Simulation summary

PBE0 predicts that Mg2GeO4 [Fd-3m] has a theoretical electronic band gap of 5.99 eV. As measured, Mg2GeO4 (spinel, Fd-3m) has an optical gap of 5.1 eV (film, spectroscopic ellipsometry).
HSE06 predicts that BaCa26O54 [I4/mmm] has a theoretical electronic band gap of 4.94 eV.
HSE06 gives KSnTe2 (potassium tin telluride) [I4/mcm] a theoretical electronic band gap of 0.00 eV.
r²SCAN+rVV10 predicts that CaPbTeO6 [P312] has a theoretical electronic band gap of 2.32 eV.
HSE06 predicts that HfSnO4 (hafnium tin oxide) [P2/c] has a theoretical electronic band gap of 5.20 eV.
r²SCAN+rVV10 gives intermetallic CsPd4Bi12 [Im-3] a theoretical electronic band gap of 0.00 eV.
G0W0 with spin-orbit coupling gives Rb2HgTe2 (rubidium mercury telluride) [Ibam] a theoretical electronic band gap of 2.34 eV.
HSE06 gives KInO2 (potassium indium oxide) [R-3m] a theoretical electronic band gap of 3.81 eV.
r²SCAN+rVV10 predicts that rock-salt ScAs has a theoretical electronic band gap of 0.00 eV. As measured, it has a band gap of 0 eV (metallic, no gap).
HSE06 predicts that GeSbTe2Se [Cmc2_1] has a theoretical electronic band gap of 0.00 eV.
r2SCAN predicts that Ag8TaB7C32N32 [R3] has a theoretical electronic band gap of 1.61 eV.
HSE06 predicts that Os2Si (osmium silicide) [Pnma] has a theoretical electronic band gap of 0.00 eV.